formula; space group; system; functional; V/N [Å^3/atom]; lab value
B1 lithium chloride; -; +3% isotropic strain within the (110) plane; DFT-r2SCAN; 17.5; unstrained LiCl (Fm-3m): volume = 17.00 Å³/atom (diffraction)
ordered Hf0.5Zr0.5Si; P2_1/m; +1% isotropic strain within the (001) plane; DFT-PBE; 17.7; -
GdRu2Si2; I4/mmm; -; DFT-PBEsol; 16.4; -
Ga3Te4; Fd-3m; -; PET-MAD-S 1.6 (machine-learned potential); 29.0; -